{"compound": "CeHf7O16", "space_group": "P1", "method": "HSE06 hybrid DFT", "calculated band gap with spin-orbit coupling [eV]": 3.74, "density [g/cm³]": 9.94, "energy above competing phases [meV/atom]": 44}
{"compound": "Sr3PbHf4Ge4O20", "space_group": "#5", "method": "HSE06 hybrid DFT", "calculated band gap with spin-orbit coupling [eV]": 4.90}
{"compound": "Ca9Sn3Si4O16I8", "space_group": "#1", "method": "HSE06 hybrid DFT", "calculated band gap with spin-orbit coupling [eV]": 3.59}
{"compound": "Sc2OSe2", "space_group": "#12", "system": "temperature: 300, carriers: electrons, doping: 19", "method": "r²SCAN's bands with HSE06's correction to the gap (with spin-orbit coupling)", "calculated band gap with spin-orbit coupling [eV]": 1.17}
{"compound": "Ba12Hf6Zr5TiO36", "space_group": "#12", "method": "HSE06 hybrid DFT", "calculated band gap with spin-orbit coupling [eV]": 4.38}
{"compound": "CaSnN2", "space_group": "#166", "system": "temperature: 300, carriers: electrons, doping: 19", "method": "r²SCAN's bands with HSE06's correction to the gap (with spin-orbit coupling)", "calculated band gap with spin-orbit coupling [eV]": 2.84, "lab value": "band gap = 2.3 eV (UV-vis diffuse reflectance)"}
{"compound": "ordered Sr0.5Ca0.5AlNbO5", "space_group": "#7", "method": "HSE06 hybrid DFT", "calculated band gap with spin-orbit coupling [eV]": 4.87}
{"compound": "La14Ti12O45", "space_group": "#147", "method": "r²SCANh", "calculated band gap with spin-orbit coupling [eV]": 3.90, "density [g/cm³]": 6.18, "energy above competing phases [meV/atom]": 35}
{"compound": "Mg2WO5", "space_group": "#63", "system": "temperature: 300, carriers: holes, doping: 19", "method": "r2SCAN meta-GGA", "calculated band gap with spin-orbit coupling [eV]": 3.96}
{"compound": "La4ScGaAl2O12", "space_group": "#148", "method": "HSE06 hybrid DFT", "calculated band gap with spin-orbit coupling [eV]": 5.90}
{"compound": "GeNbWO5N", "space_group": "#9", "method": "r²SCANh", "calculated band gap with spin-orbit coupling [eV]": 1.84, "energy above competing phases [meV/atom]": 113}
{"compound": "Ca4SbBr5", "space_group": "C2/m", "method": "derived from HSE06 and from r²SCAN's bands fitted to HSE06's (with spin-orbit coupling)", "calculated band gap with spin-orbit coupling [eV]": 1.97}
{"compound": "GeSiBr", "space_group": "#164", "system": "temperature: 300, bands: hse06, carriers: electrons, doping: 19", "method": "derived from HSE06 and from r²SCAN's bands fitted to HSE06's (with spin-orbit coupling)", "calculated band gap with spin-orbit coupling [eV]": 1.19}
{"compound": "TaCu3Po4", "space_group": "P-43m", "system": "temperature: 900, carriers: electrons, doping: 19", "method": "r²SCAN's bands with HSE06's correction to the gap (with spin-orbit coupling)", "calculated band gap with spin-orbit coupling [eV]": 1.16}
{"compound": "LiSr6CoTa4O18", "space_group": "P-3", "method": "HSE06 hybrid DFT", "calculated band gap with spin-orbit coupling [eV]": 4.46}
{"compound": "Pb25Mg7Se8S24", "space_group": "R3m", "method": "HSE06 hybrid DFT", "calculated band gap with spin-orbit coupling [eV]": 0.66}
{"compound": "GaGeO2N", "space_group": "#12", "system": "temperature: 300, bands: hse06, carriers: electrons, doping: 19", "method": "derived from HSE06 and from r²SCAN's bands fitted to HSE06's (with spin-orbit coupling)", "calculated band gap with spin-orbit coupling [eV]": 3.72}
{"compound": "ZnSb2", "space_group": "#92", "system": "temperature: 600, carriers: electrons, doping: 19", "method": "r²SCAN's bands with HSE06's correction to the gap (with spin-orbit coupling)", "calculated band gap with spin-orbit coupling [eV]": 1.27}
{"compound": "CsAl3GeSb2", "space_group": "#131", "method": "HSE06 hybrid DFT", "calculated band gap with spin-orbit coupling [eV]": 0.32, "energy above competing phases [meV/atom]": 31}
{"compound": "FeTi6SbO16", "space_group": "#3", "method": "r²SCAN+U", "calculated band gap with spin-orbit coupling [eV]": 2.56}
{"compound": "ordered PbZr0.75Ti0.25O3", "space_group": "#6", "method": "HSEsol", "calculated band gap with spin-orbit coupling [eV]": 3.57, "density [g/cm³]": 8.09, "energy above competing phases [meV/atom]": 41}
{"compound": "Au3TaTe4", "space_group": "P-43m", "system": "temperature: 900, carriers: electrons, doping: 19", "method": "r²SCAN's bands with HSE06's correction to the gap (with spin-orbit coupling)", "calculated band gap with spin-orbit coupling [eV]": 1.66}
{"compound": "AgInSiTe4", "space_group": "#82", "system": "temperature: 900, carriers: electrons, doping: 19", "method": "r²SCAN's bands with HSE06's correction to the gap (with spin-orbit coupling)", "calculated band gap with spin-orbit coupling [eV]": 1.65}
{"compound": "NdTiNbO6", "space_group": "Pna21", "method": "r²SCANh", "remark": "4f levels left out", "calculated band gap with spin-orbit coupling [eV]": 4.35}